First-principles data

With hybrid DFT (HSE06), we obtain for BiAgSeS (space group P3m1, no. 156) a calculated direct gap Eg,dir of 1.301 eV.
Calculations on NaIF6 (space group R-3) with DFT (PBEsol) yield a calculated direct gap Eg,dir of 3.885 eV.
With r2SCAN+rVV10, we obtain for MgInAlO₄ (space group R3m, no. 160) (+1% uniaxial strain along [0001]) a calculated direct gap Eg,dir of 3.439 eV.
Calculations on SrMgO₂ (space group P3₁21, no. 152) with hybrid DFT (HSE06) yield a calculated direct gap Eg,dir of 4.941 eV.
With DD-RSH-CAM, we obtain for Cu2InGaS4 (space group I-4) (-0.75% uniaxial strain along [110]) a calculated direct gap Eg,dir of 2.240 eV.
With hybrid DFT (HSE06), we obtain for LuKO2 (space group R-3m) a calculated direct gap Eg,dir of 2.300 eV.
In experiments on AlN (F-43m), the smallest direct gap is 5.93 eV (film, spectroscopic ellipsometry). With LC-ωPBE, we obtain for AlN (space group Fm-3m, no. 225) (+0.5% biaxial strain in the (001) plane) a calculated direct gap Eg,dir of 12.99 eV.
Calculations on CdAs₂ (space group I4₁22, no. 98) with hybrid DFT (HSE06) yield a calculated direct gap Eg,dir of 1.496 eV.